DFT results

orthorhombic Ca1 Cl8 Mg1 Sr2 [Cmmm], +2% biaxial strain parallel to (100); TM; volume 29.5 Å³ per atom
tetragonal C1 S2 [P4$_2$/mnm], at a pressure of 2 GPa; r2SCAN+D3(BJ); volume 22.2 Å³ per atom
tetragonal Ce1 Co3 Pu4 [I4/mcm]; r²SCAN (remark: doubtful); volume 20.8 Å³ per atom; vs experiment: volume = 19.37 Å³/atom (diffraction)
orthorhombic Br1 Ga1 S1 [Amm2]; SevenNet-0+D3(BJ) (machine-learned potential) (remark: doubtful: it relaxed to a cell whose proportions differ from the given one's by over 8%); volume 28.0 Å³ per atom
orthorhombic ordered CuIn$_{0.5}$Al$_{0.5}$Se$_2$ [Aem2]; PET-OMat-S (machine-learned potential); volume 23.8 Å³ per atom
orthorhombic ordered W$_{0.6}$Mo$_{0.4}$ [Fmmm], -0.75% uniaxial strain parallel to [001]; GGA-PBEsol; volume 15.5 Å³ per atom
BeCN2 [I-42d], +1.5% biaxial strain in the (001) plane; r²SCAN; volume 9.6 Å³ per atom
rhombohedral F2 H1 K1 [R$\bar{3}$m]; r²SCAN; volume 16.9 Å³ per atom; vs experiment: F2 H1 K1 (I4/mcm): volume = 13.68 Å³/atom (diffraction)
orthorhombic Mg4 Sn3 [Immm], at a pressure of 1.5 GPa; PET-OMat-S (machine-learned potential); volume 23.0 Å³ per atom
hexagonal Bi2 Co1 Hf3 Zr3 [P$\bar{6}$2m], -0.5% biaxial strain parallel to (0001); PET-MAD-S 1.6 (machine-learned potential); volume 21.6 Å³ per atom
tetragonal Co2 Fe6 Mn1 Ni1 [P4mm], P4mm site ordering, fraction of unlike pairs = 14%; PET-OMat-S (machine-learned potential); volume 11.4 Å³ per atom
triclinic C$_{20}$H$_{16}$Br$_2$ [P$\bar{1}$]; r2SCAN+rVV10 (remark: doubtful: the cell isn't fully relaxed); volume 10.2 Å³ per atom; vs experiment: volume = 10.60 Å³/atom (133 K, diffraction)
orthorhombic ordered In$_{0.5}$Ga$_{0.25}$Al$_{0.25}$Sb [Amm2], +1% biaxial strain parallel to (001); DFT-LDA; volume 31.0 Å³ per atom
Zr4NbN4 [I4/m]; PET-OMAD-S (machine-learned potential); volume 12.7 Å³ per atom
orthorhombic As1 C1 Mo3 [Cmcm]; MACE-MPA-0 (machine-learned potential); volume 13.2 Å³ per atom
Ti2MoGe6 [C222]; GGA-PBEsol; volume 15.2 Å³ per atom
orthorhombic Fe2 Ni5 Pd5 [Pmm2], Pmm2 site ordering, fraction of unlike pairs = 38%; PET-OMat-S (machine-learned potential); volume 12.9 Å³ per atom
YbAs [Fm-3m]; GGA-PBEsol (remark: doubtful); volume 22.5 Å³ per atom; vs experiment: volume = 23.12 Å³/atom (diffraction)
cubic Cd1 O1 [Pm$\bar{3}$m], at a pressure of 3 GPa; M06-SX; volume 11.9 Å³ per atom; vs experiment: Cd1 O1 (Fm-3m) at ambient pressure: volume = 12.95 Å³/atom (diffraction)
ZnTe [F-43m]; SevenNet-0 (machine-learned potential); volume 29.6 Å³ per atom; vs experiment: volume = 28.22 Å³/atom (diffraction)
monoclinic Cr2 Mn1 Mo1 O8 [Cm]; GGA-PBEsol; volume 11.3 Å³ per atom
orthorhombic Cu1 Ru5 W2 [Amm2]; r²SCAN; volume 13.8 Å³ per atom
trigonal ordered GaTe$_{0.5}$Se$_{0.5}$ [P$\bar{3}$m1], at a pressure of 2 GPa; PET-OMAD-S+D3(BJ) (machine-learned potential); volume 24.2 Å³ per atom
orthorhombic S1 Te1 Ti1 [Aem2]; rev-vdW-DF2; volume 23.7 Å³ per atom